- antifluorite sodium selenide: PBE+D3 formation energy -1.10 eV/atom; vs measured: formation enthalpy -337.7 kJ/mol (single crystal, 298.15 K, average of two measurements, solution calorimetry)
- Ba2GdInSe5 in Cmc21, #36: optB88-vdW volume 30.3 Å³/atom; vs measured: volume 29.57 Å³/atom (153 K, diffraction)
- tetragonal calcium tungstate, single point on the r2SCAN geometry: r2SCAN with independent particles and G0W0's gap, at 589 nm refractive index 1.95, birefringence 0.0417; vs measured: refractive index 1.92 (scheelite, at 589 nm, mean index), size of the birefringence 0.016 (scheelite, single crystal, at 589 nm)
- Ba9SrTi10O30 in P4, #75: r2SCAN meta-GGA (remark: of the electrons alone, at long wavelengths) refractive index 2.34, birefringence 0.145
- otavite (cadmium carbonate) in R-3c, #167: BLYP, Reuss's bound, as under hydrostatic pressure bulk modulus 79 GPa; vs measured: bulk modulus 97 GPa (calcite structure, powder, 300 K, high-pressure energy-dispersive XRD)
- bismuth telluroiodide (BiTeI) in P3m1, #156: r2SCAN+rVV10 formation energy -0.41 eV/atom; vs measured: formation enthalpy -82.58 kJ/mol, or -0.2853 eV/atom (298 K, EMF data of Aliev and Babanly 2008)
- sodium nitrite (NaNO2) in Imm2, #44: r2SCAN, at 300 K with vibrations volume 13.5 Å³/atom; vs measured: volume 13.92 Å³/atom (diffraction)
- type-II clathrate Na3Si17: rVV10 longitudinal speed of sound 7.67 km/s, transverse speed of sound 4.49 km/s, Debye temperature 542 K; vs measured: Debye temperature 575 K (type-II clathrate, calorimetric, heat capacity)
- rhombohedral bismuth telluride in R-3m, #166: revTPSS isotropic shear modulus 16.3 GPa, isotropic Young's modulus 39.9 GPa, isotropic Poisson's ratio 0.225, elastic constant C11 60.9 GPa, elastic constant C12 15.8 GPa, elastic constant C13 14.7 GPa; vs measured: shear modulus 18 GPa (polycrystal, 300 K, resonant ultrasound), Young's modulus 47 GPa (polycrystal, 300 K, resonant ultrasound), C11 68.47 GPa (single crystal, 300 K), C12 21.8 GPa (280 K, ultrasound), C13 27 GPa (280 K, ultrasound)
- Ba5Ta4O15 in P-3m1, #164: r2SCANh static dielectric constant 37.4; vs measured: static permittivity 30 (ceramic, at microwave frequencies)
- boron carbide (B4C) in Cm, #8, single point on the r2SCAN geometry: r2SCAN with independent particles and HSE06's gap, where absorption reaches 1 per μm (remark: by direct transitions alone, 0.69 eV above the indirect gap) calculated optical gap 4.49 eV; vs measured: B4C (rhombohedral, R-3m): band gap 2.1 eV (298 K, listed as direct)
- rock-salt barium selenide: optB86b-vdW (remark: without LO-TO splitting) highest zone-center phonon frequency 109 cm-1; vs measured: highest zone-centre phonon 100 cm⁻¹ (infrared reflection TO mode)
- beryllium hexaaluminate (BeAl6O10) in P21/c, #14: rev-vdW-DF2 lattice constant a 8.976 Å, lattice constant b 13.906 Å, lattice constant c 9.610 Å, cell angle β 90.02 degrees
- α-tin in Fd-3m, #227: revPBE lattice constant a 6.710 Å; vs measured: a = 6.491 Å (diamond cubic, phase stable below 13.2 C)
- ZnWO4 in P2/c: AM05 calculated band gap 2.86 eV
- lithium gallium selenide (LiGaSe2) in Pna21, #33, single point on the r2SCAN geometry: TASK calculated band gap 3.62 eV; vs measured: band gap 3.34 eV (single crystal, 298 K)
- MnPt in P4/mmm: BEEF-vdW spin moment of Mn 3.86 μB; vs measured: ordered moment 4.3 μB (powder, for Mn, 295 K, neutron diffraction)
- AgVO2(IO3)2 in Pccn, #56: r2SCAN+D4 volume 13.6 Å³/atom
- Heusler Ru2MnGa in Fm-3m: PBE+D3 lattice constant a 5.933 Å; vs measured: a = 5.992 Å (L21, 298 K)
- A15 Ti3Au: DFT (PBEsol) lattice constant a 5.040 Å; vs measured: a = 5.095 Å (A15)
- Ca5(BO3)3F in Cm, #8: optB88-vdW volume 12.6 Å³/atom; vs measured: volume 12.59 Å³/atom (diffraction)
- defect chalcopyrite zinc indium telluride: r2SCAN meta-GGA calculated band gap 1.32 eV; vs measured: band gap 1.4 eV (indirect, photoconductivity)
- hexagonal lanthanum oxide: r2SCANh formation energy -3.71 eV/atom; vs measured: formation enthalpy -1793 kJ/mol (A-type (hexagonal), 298.15 K, combustion calorimetry)
- AgTe in Pnma, #62: r2SCANh calculated band gap 0.95 eV; vs measured: band gap 0.73 eV (orthorhombic)